Simulation summary

r2SCAN meta-GGA predicts that the (102) surface of Ni4Pb3Sn (Pmmn) (no spin) has a work function of 4.19 eV.

the study of a defect (r2SCAN+rVV10, against HSE06's band edges) gives phosphorus on the sulfur site in orthorhombic CuNaS2 (Pnnm, no. 58) a defect's formation energy in mid-gap, under the growth that favours it of 3.30 eV.

DFT (PBEsol) gives the (101) surface of LaRhGe3 (I4mm) a surface energy of 1.29 J/m².

r2SCAN meta-GGA gives the tetragonal AlZr2(1 0 1) surface (I4/mcm, no. 140) (slab: large) an adsorption energy of O by r2SCAN of -3.54 eV.

r2SCAN+rVV10 predicts that the (221) surface of MnRh3 (Pm-3m) has a surface energy of 2.63 J/m².

r2SCAN meta-GGA predicts that the orthorhombic O22Ti13(1 1 1) surface (Cmce, no. 64) has an ionization potential of 4.02 eV.

GW (G0W0@r2SCAN) predicts that hexagonal Ba3GaN3 (P63/m, no. 176) (start: r²SCAN) has a calculated band gap of 1.02 eV.

HSE06 hybrid DFT gives hexagonal CuGeLa3Se7 (P63, no. 173) a volume of 25.8 Å³ per atom. In experiments on it, the volume is 25.46 Å³/atom (diffraction).